Q: What does r2SCAN+D3(BJ)-ATM give for trigonal InAlWO6 in P-31c (biaxially strained by +1% in the (0001) plane)?
A: The calculated band gap is 3.00 eV.

Task: estimate the r2SCAN+D3(BJ) result for Eu2CuZn in R3m.
Answer: longitudinal wave velocity of the polycrystalline aggregate 2.260 km/s, isotropic aggregate V_S 0.887 km/s and Debye temperature from elastic constants 99.67 K

Task: estimate the PET-MAD-S 1.6 (machine-learned potential) result for CuAg3Si2Se6 in P1 (at 1.5 GPa) (remark: without LO-TO splitting).
Answer: maximum zone-center phonon frequency (no LO-TO splitting) 465 cm-1

Task: estimate the r2SCAN result for trigonal BaInGe in P3m1.
Answer: atomic volume 31.8 A^3/atom

Q: What does r2SCAN give for tetragonal Sc2TiPtN in P4/mmm?
A: The formation enthalpy is -1.38 eV/atom.

Task: estimate the SevenNet-l3i5 (machine-learned potential) result for monoclinic RbKTl2Ag4Te4 in C2/m.
Answer: formation enthalpy -0.45 eV/atom

Task: estimate the r2SCAN result for monoclinic Ag2CuSiSSe3 in Cm.
Answer: lowest optical phonon frequency at Γ (imaginary shown as negative) 42.31 cm-1

Task: estimate the HSE06 result for trigonal ZrVSe3Te in P3m1.
Answer: magnetization M 0.24 μB per atom

Task: estimate the PET-OMat-S+D3(BJ) (machine-learned potential) result for N2SeS2O2 in C2/c (at 1.5 GPa) (remark: without LO-TO splitting).
Answer: maximum zone-center phonon frequency (no LO-TO splitting) 1115 cm-1

Task: estimate the PBEsol result for tetragonal Ba3Lu2S6 in I4/mmm.
Answer: formation enthalpy -2.09 eV/atom

Task: estimate the r2SCAN result for Zr6AgIn in Pm-3.
Answer: room-temperature resistivity 50.7 micro-ohm cm

Q: What does SevenNet-0 (machine-learned potential) give for tetragonal IrNiSn4 in P4/mmm?
A: The Hill shear modulus is 16.74 GPa, the modulus of elasticity (Hill average) is 47.35 GPa, the elastic tensor component C11 is 118.4 GPa, the elastic tensor component C12 is 79.75 GPa, the elastic tensor component C13 is 78.57 GPa and the elastic tensor component C33 is 118.7 GPa.

Task: estimate the BLYP result for monoclinic SrZn4S5 in C2/m (remark: doubtful: it includes the strain energy of another functional's geometry).
Answer: formation enthalpy -0.77 eV/atom

Q: What does PBEsol give for hexagonal BaSn2 in P6_3/mmc?
A: The phonon-limited basal-plane resistivity at 300 K is 67.03 micro-ohm cm, the phonon contribution to the c-axis resistivity at 300 K is 82.88 micro-ohm cm, the λ_ep is 0.299 and the average distance an electron travels between collisions at 300 K is 7.814 nm.

Task: estimate the r2SCAN result for hexagonal Ga5Si in P-62m (at the lattice parameters of Al5Si).
Answer: DOS near E_F (about ±0.2 eV) 0.375 states/eV per atom, intraband plasma frequency ω_p (isotropic average) 13.94 eV, Drude ħω_p (ab-plane component) 14.07 eV, free-carrier plasma energy in the c direction 13.68 eV, directionally averaged resistivity–mean free path product 4.496 10⁻¹⁶ Ω m² and in-plane ρ_0 × λ (⊥ c) 4.414 10⁻¹⁶ Ω m²

Task: estimate the r2SCAN+SOC result for monoclinic ordered AlP0.5Sb0.5 in Cm.
Answer: atomic volume 24.6 A^3/atom

Q: What does r2SCAN+rVV10 give for Ti in P6/mmm?
A: The atomic volume is 16.9 A^3/atom.
In experiments on Ti (P63/mmc), the volume is 17.66 Å³/atom (diffraction).

Q: What does HSE06 give for tetragonal BaMgTl3 in I-4m2?
A: The elastic tensor component C33 is 54.40 GPa, the elastic tensor component C44 is 13.71 GPa, the Poisson's ratio (Voigt–Reuss–Hill average) is 0.293, the longitudinal wave velocity of the polycrystalline aggregate is 2.468 km/s, the isotropic aggregate V_S is 1.336 km/s and the Debye temperature from elastic constants is 140.4 K.

Task: estimate the PET-OMAD-S (machine-learned potential) result for NbPt2 in Immm (+3% shear strain between [100] and [001]).
Answer: ΔE vs. the undeformed cell 3.274 meV atom⁻¹ and shear component of the stress tensor 2.231 GPa

Task: estimate the HSE06 result for monoclinic Cd3Sn3Se2Te4 in C2/m.
Answer: formation enthalpy -0.37 eV/atom

Q: What does SevenNet-l3i5 (machine-learned potential) give for cubic MgAuIn in F-43m?
A: The atomic volume is 23.3 A^3/atom.

Task: estimate the HSE06 result for Al4N3P in P3m1 (at 6 GPa).
Answer: lowest optical phonon frequency at Γ (imaginary shown as negative) 102.6 cm-1

Task: estimate the HSEsol+SOC result for cubic Ba2CdSeO6 in Fm-3m.
Answer: calculated band gap 1.69 eV

Task: estimate the r2SCAN+SOC result for orthorhombic HfYB4 in Pmmm.
Answer: calculated band gap 0.00 eV

Task: estimate the M05-2X result for α-silver gallate in R-3m.
Answer: calculated band gap 5.80 eV
In experiments on it, the band gap is 2.38 eV (α, delafossite).

Q: What does r2SCAN give for CaCoOS in Cmc21?
A: The atomic volume is 16.6 A^3/atom.

Q: What does r2SCAN+D3(BJ) give for 2H-niobium(IV) sulfide (uniaxial [11-20] strain of +2%)?
A: The mean transverse strain ε_trans is -0.491 %.

Task: estimate the N12-SX result for rhombohedral BeZn4S3Te2 in R3m (biaxially strained by +2% in the (10-10) plane).
Answer: calculated band gap 1.23 eV

Q: What does PBEsol give for tetragonal CsNaCdS2 in I-4m2?
A: The electron band mass is 0.24 m_0.

Q: What does r2SCAN give for tetragonal YScAuAg in P4mm?
A: The DOS near E_F (about ±0.2 eV) is 0.630 states/eV per atom, the avg. Fermi velocity v_F is 5.001 10⁵ m/s, the intraband plasma frequency ω_p (isotropic average) is 4.682 eV, the Drude ħω_p (ab-plane component) is 5.120 eV, the free-carrier plasma energy in the c direction is 3.652 eV and the directionally averaged resistivity–mean free path product is 12.59 10⁻¹⁶ Ω m².

Task: estimate the LDA result for trigonal Al2BPAs2 in P3m1.
Answer: formation enthalpy -0.11 eV/atom

Q: What does SOGGA11 give for atokite (Pd3Sn)?
A: The atomic volume is 16.5 A^3/atom.
In the lab, it shows a volume of 15.61 Å³/atom (diffraction).